Calculated properties

[AM05] cubic perovskite silver tantalate: computed smallest direct gap = 2.186 eV
[PW91] theta-Al2O3 (space group C2/m): computed smallest direct gap = 4.787 eV; vs observed: Al2O3 (R-3c): band gap = 8.8 eV